rhombohedral graphite (C) (space group R-3m), +2% biaxial strain in the (0001) plane, other dimensions held
functional: r2SCAN+rVV10
remark: without LO-TO splitting
highest Γ-point phonon frequency: 1473 cm^-1
experiment: unstrained C (diamond, Fd-3m): highest zone-centre phonon = 1332 cm⁻¹ (single crystal, Raman)

FeCo3B4 (space group Pm), +1.5% [001] uniaxial strain
functional: GGA-PBE
a-axis length: 3.926 Å
b-axis lattice constant: 3.018 Å
unit cell dimension c: 5.291 Å
mass per unit volume: 7.308 g/cm3
avg. NN distance rNN: 1.959 Å
shortest center-to-vertex distance in the B coordination polyhedron: 1.819 Å

Hf2ZrO6 (space group Immm)
functional: GGA-PBE
volume per atom: 11 A^3/atom

Fe2PdNi (space group P4/mmm), -1.5% biaxial strain in the (001) plane
functional: vdW-DF-C09
remark: doubtful
mean magnitude of the group velocity on the Fermi surface: 4.783 10⁵ m/s

boron nitride (space group Fmm2), +2% [010] uniaxial strain
functional: GFN1-xTB (tight binding)
energy difference ΔE with respect to the unstrained lattice: 0.112 meV per atom
applied uniaxial stress (σ > 0 for tension): 0.184 GPa

BaCuF4 (space group Cmc2_1)
functional: GGA-PBE
a-axis length: 4.295 Å
b-axis lattice constant: 14.65 Å
unit cell dimension c: 5.806 Å
mass per unit volume: 5.033 g/cm3
avg. NN distance rNN: 2.123 Å
shortest center-to-vertex distance in the Cu coordination polyhedron: 1.980 Å
experiment: a = 4.476, b = 13.972, c = 5.551 Å (on the paper's own axes)

ordered Sn0.25Ge0.75Se, sheet, under an in-plane biaxial strain of +0.8%
functional: GGA-PBE
avg. NN distance rNN: 2.580 Å
thickness between the outermost atoms: 2.754 Å
shortest center-to-vertex distance in the Se coordination polyhedron: 2.528 Å
longest Se–neighbour distance in the first coordination sphere: 3.147 Å

YTlO3 (space group R32)
functional: SevenNet-0 (machine-learned potential)
lowest ω_opt(Γ) (< 0 if imaginary): 94.57 cm^-1

Sb2S3, sheet
functional: PBE+D4
IP: 5.8 eV

TiSi2O6 (space group C222)
functional: GGA-PBE
remark: doubtful
electron effective mass m*: 3.20 m_e

ZrS2 (space group P21/c), +1.2% biaxial strain in the (001) plane
functional: GGA-PBEsol
a-axis length: 6.116 Å
b-axis lattice constant: 6.422 Å
unit cell dimension c: 6.232 Å
mass per unit volume: 4.278 g/cm3
avg. NN distance rNN: 2.536 Å
shortest center-to-vertex distance in the Zr coordination polyhedron: 2.500 Å
experiment: unstrained ZrS2 (phase not stated): density = 3.87 g/cm³ (hexagonal)

In2GaAlO6 (space group Cm)
functional: GGA-PBEsol
remark: doubtful
hole effective mass (harmonic mean over directions): 2.598 m_e

Sr2AlNbO6 (space group P4/mmm)
functional: HSE06@PBE
calculated Eg: 2.5 eV

Pb2ZrSnO6 (space group Amm2)
functional: MACE-MPA-0+D3(BJ) (machine-learned potential)
remark: without LO-TO splitting
highest Γ-point phonon frequency: 731 cm^-1

Mn2FeNi (space group P4/mmm), +1% equibiaxial strain in (100)
functional: WC
remark: doubtful
density of electronic states g(E) within roughly 0.2 eV on either side of the Fermi level: 1.407 states/eV per atom
mean magnitude of the group velocity on the Fermi surface: 2.599 10⁵ m/s

PdAuSn6Bi2 (space group C2)
functional: MACE-MPA-0 (machine-learned potential)
remark: without LO-TO splitting
highest Γ-point phonon frequency: 128 cm^-1

AgCdCoF6 (space group P-31c)
functional: r²SCAN
max. atomic spin moment ms: 3.010 μB

PbGeSiO6 (space group P2)
functional: PET-OMat-S (machine-learned potential)
volume per atom: 18 A^3/atom

Zn3PAs (space group Pmm2), at the lattice parameters of Zn3PSb
functional: PBE+D3
density of electronic states g(E) within roughly 0.2 eV on either side of the Fermi level: 0.154 states/eV per atom

Mg2Cd2ZnHgTe6 (space group C2), +1% equibiaxial strain in (100)
functional: r²SCAN
a-axis length: 6.373 Å
b-axis lattice constant: 19.52 Å
unit cell dimension c: 6.525 Å
mass per unit volume: 5.340 g/cm3
avg. NN distance rNN: 2.757 Å
shortest center-to-vertex distance in the Cd coordination polyhedron: 2.833 Å

HfNb3O8 (space group P-4m2), 12 GPa
functional: GGA-PBE
a-axis length: 3.978 Å
unit cell dimension c: 9.044 Å
mass per unit volume: 6.791 g/cm3
avg. NN distance rNN: 2.004 Å
⟨d⟩ from the Nb site to its 6 NNs: 2.028 Å

In2GaN3 (space group P3m1), -4.5% equibiaxial strain in (0001)
functional: GGA-PBEsol
a-axis length: 3.263 Å
unit cell dimension c: 17.24 Å
mass per unit volume: 7.134 g/cm3
avg. NN distance rNN: 2.012 Å
shortest center-to-vertex distance in the Ga coordination polyhedron: 1.907 Å
longest Ga–neighbour distance in the first coordination sphere: 1.987 Å

ZnAl2P2I2 (space group C2), +1% equibiaxial strain in (001)
functional: MACE-MPA-0 (machine-learned potential)
energy difference ΔE with respect to the unstrained lattice: 0.987 meV per atom
mean biaxial stress (tension positive): 0.535 GPa

CoNi2Ag3 (space group Cm)
functional: r²SCAN
density of electronic states g(E) within roughly 0.2 eV on either side of the Fermi level: 0.732 states/eV per atom
spin polarisation near the Fermi level: -57.73 %
max. atomic spin moment ms: 1.973 μB